Calculated properties

compound  case  theory  remark  thermal expansion coefficient across the c axis at 300 K [10⁻⁶/K]  thermal expansion coefficient along the c axis at 300 K [10⁻⁶/K]  experiment
alpha-trimagnesium diantimonide  pressure: 2 GPa  GGA-PBEsol  doubtful  13.39  15.50  Mg3Sb2 (trigonal, CaAl2Si2-type, P-3m1) at ambient pressure: linear thermal expansion coefficient 18.8 10⁻⁶/K (in the basal plane, 299 to 770 K, multi-temperature synchrotron powder XRD), linear thermal expansion coefficient 24.2 10⁻⁶/K (along c, 299 to 770 K, multi-temperature synchrotron powder XRD)